First-principles data

We ran PBEsol on HfZr2WF12 in No. 166 (remark: doubtful: it relaxed to a cell whose proportions differ from the given one's by over 8%) and found that its atomic volume is 17 Å^3/atom.
We ran PET-OMAD-S (machine-learned potential) on Li6SiCrO8 in No. 6 and found that its atomic volume is 10 Å^3/atom.
When cotunnite-type CaH2 in Pnma is calculated with PBE, the atomic volume is 12 Å^3/atom. Experimentally, it has a volume of 12.23 Å³/atom (293 K, diffraction).
When β-Sn3N4 in No. 176 (-2% uniaxial strain along [0001]) is calculated with PBEsol, the atomic volume is 16 Å^3/atom.
We ran MACE-MPA-0 (machine-learned potential) on Hf2NbO6 in No. 164 and found that its atomic volume is 11 Å^3/atom.
We ran SevenNet-0+D3(BJ) (machine-learned potential) on ordered AlP0.5Sb0.5 in No. 160 (Pm order with 50% unlike pairs) and found that its atomic volume is 24 Å^3/atom.
When ordered MoS1.75Se0.25 in No. 8 (-0.8% biaxial strain in the (100) plane) is calculated with PBE+D3(BJ), the atomic volume is 17 Å^3/atom.
We ran LDA on KH3F4 in No. 167 (+4.5% uniaxial strain along [1-100]) (remark: doubtful: it relaxed to a cell whose proportions differ from the given one's by over 8%) and found that its atomic volume is 10 Å^3/atom. Experimentally, unstrained KH3F4 (R-3c) has a volume of 11.86 Å³/atom (diffraction).
We ran PET-OMat-S (machine-learned potential) on EuGa4 in I4/mmm (+3% biaxial strain in the (001) plane) and found that its atomic volume is 22 Å^3/atom. As measured, unstrained EuGa4 (I4/mmm) has a volume of 20.94 Å³/atom (diffraction).
We ran PBEsol on MoTaW2 in No. 35 and found that its atomic volume is 16 Å^3/atom.
When beta-quartz SiO2 (-0.75% uniaxial strain along [1-100]) is calculated with non-SCC DFTB (tight binding), the atomic volume is 13 Å^3/atom. Measurements on unstrained SiO2 (P6222) find a volume of 13.23 Å³/atom (diffraction).
When Li4Ti2SnSiO10 in No. 115 is calculated with PBEsol, the atomic volume is 11 Å^3/atom.